Calculated properties

## MoGeSi [I4mm], (001)-plane biaxial strain: +3%
PBEsol results
unit-cell parameter a: 3.343 Å
unit-cell edge length c: 7.923 Å
theoretical density: 7.376 g/cm³
average nearest-neighbour interatomic distance: 2.605 Å
min. Si–1NN distance: 2.588 Å
longest Si–neighbour distance in the first coordination sphere: 2.734 Å

## ZrNbN2 [P4/mmm], +0.75% strain applied along the [100] axis
PBE results
V/N: 11.5 Å^3/atom

## TiMoN2 [P-3m1], +2% strain applied along the [1-100] axis
MACE-MPA-0 (machine-learned potential) results
V/N: 10.0 Å^3/atom

## CdZn5O6 [P3m1], at 8 GPa
WC results
calculated minimum vertical band gap: 0.233 eV

## Pd5PtGe3 [Amm2], (001)-plane biaxial strain: +1.5%
PBEsol results
unit-cell parameter a: 3.537 Å
b: 11.69 Å
unit-cell edge length c: 6.529 Å
theoretical density: 11.63 g/cm³
average nearest-neighbour interatomic distance: 2.508 Å
min. Ge–1NN distance: 2.443 Å

## Ge3Si3N8 [R3], (0001)-plane biaxial strain: -3%
GLLB-SC results
m_e*: 0.36 mₑ

## TiNiGa [P-62m]
LDA results
N(E) within ~0.2 eV of E_F: 0.604 states/eV per atom

## δ-GaSe, +1% [11-20] uniaxial strain, lateral dimensions fixed
HSE06@PBE results
calculated minimum vertical band gap: 1.579 eV
experiment: GaSe (P63mc): band gap = 3.5 eV (film, 1 layer, 77 K, scanning tunnelling spectroscopy)

## CdB2HfO6 [R-3], +1.6% biaxial strain in the (0001) plane
PBEsol results
relative change in the (0001) interplanar spacing: -1.990 %

## Co2PdPtCu4 [P4mm]
PBEsol results
net magnetization: 0.49 Bohr magnetons per atom

## TaNbS5 [Amm2]
vdW-DF-cx results
N(E) within ~0.2 eV of E_F: 0.576 states/eV per atom

## Sn2S3Se [P3m1], -1% biaxial strain in the (0001) plane
optB88-vdW results
directional harmonic mean hole mass ⟨1/m_h*⟩⁻¹: 0.590 mₑ
energy relative to the unstrained structure: 1.991 meV per atom
average of the two in-plane principal stresses (tension taken as positive): -1.319 GPa

## Fe3CoPtNi [P3m1], -2.25% biaxial strain in the (0001) plane, other dimensions held
r2SCAN results
N(E) within ~0.2 eV of E_F: 0.564 states/eV per atom
spin polarization P close to the Fermi level: -60.81 %
largest on-site spin moment: 2.791 μB

## Ni4Zn3Si3 [Pm]
r2SCAN results
N(E) within ~0.2 eV of E_F: 0.247 states/eV per atom

## La2LuAlO6 [C2/m], -1.2% strain applied along the [010] axis
PBEsol results
directional harmonic mean hole mass ⟨1/m_h*⟩⁻¹: 1.305 mₑ
energy relative to the unstrained structure: 1.333 meV per atom
uniaxial stress (tension positive): -2.656 GPa

## BaSrHf2O6 [P4/mmm]
PBEsol results
heat of formation: -3.46 eV per atom

## GaAlBN3 [Cm]
rev-vdW-DF2 results
V/N: 12.5 Å^3/atom

## CuZn2GaS4 [I-42m]
PBEsol results
calculated energy band gap: 1.28 eV

## PbC [P-6m2]
PET-MAD-S 1.6 (machine-learned potential) results
V/N: 17.0 Å^3/atom

## Mn3Co3Sn2 [P4mm]
PBE results
remark: not the ground state; doubtful: it includes the strain energy of another functional's geometry
heat of formation: 0.13 eV per atom

## WSiC2 [P3m1], -1.5% strain applied along the [11-20] axis
PBEsol results
N(E) within ~0.4 eV of E_F: 0.334 states/eV per atom
energy relative to the unstrained structure: 3.002 meV per atom
uniaxial stress (tension positive): -5.575 GPa

## tetragonal Nb5Ge3
LDA (VWN) results
N(E) within ~0.4 eV of E_F: 0.454 states/eV per atom

## 4H-SiC [P6_3mc], P63mc (form 1) before relaxation
MACE-MPA-0 (machine-learned potential) results
V/N: 10.6 Å^3/atom
experiment: SiC (R3m): volume = 10.36 Å³/atom (diffraction)

## MnIr3O4F6 [Fm-3m]
PBE+U results
heat of formation: -1.25 eV per atom

## Cd4S2SeTe [Cm], -3% biaxial strain in the (001) plane
Stillinger-Weber (force field) results
energy relative to the unstrained structure: 16.81 meV per atom
average of the two in-plane principal stresses (tension taken as positive): -3.378 GPa

## ZnGeN2 [P-6m2], on the lattice of ZnSiN2
vdW-DF-cx results
N(E) within ~0.2 eV of E_F: 0.281 states/eV per atom
Fermi velocity averaged over the Fermi surface: 4.194 10⁵ m/s

## SnGeSeTe, two-dimensional (2D) nanosheet, +0.8% in-plane uniaxial strain perpendicular to the shortest lattice vector
LDA results
in-plane strain perpendicular to the loading direction: -0.391 %

## ThRh2Si2 [I4/mmm], -1.2% biaxial strain in the (100) plane
PET-OMat-S (machine-learned potential) results
wavenumber of the lowest-lying optical phonon at the Brillouin zone centre (negative if imaginary): 110.8 cm^-1

## EuPdCdCu [F-43m]
PBEsol results
V/N: 19.1 Å^3/atom

## Ga5AlP6 [P3m1], shear strain of +6.75% between the [0001] and [1-100] directions
PBEsol results
m_e*: 0.38 mₑ

## ZrMoO4 [P2_1], +3% strain applied along the [001] axis
PBEsol results
N(E) within ~0.4 eV of E_F: 0.361 states/eV per atom
energy relative to the unstrained structure: 6.358 meV per atom
uniaxial stress (tension positive): 6.652 GPa

## rutile TiO2 [P4_2/mnm], pressurized to 6 GPa
GFN1-xTB (tight binding) results
directional harmonic mean hole mass ⟨1/m_h*⟩⁻¹: 0.827 mₑ
experiment: TiO2 (anatase, I41/amd) at ambient pressure: hole mass = 0.8 m_e (298 K)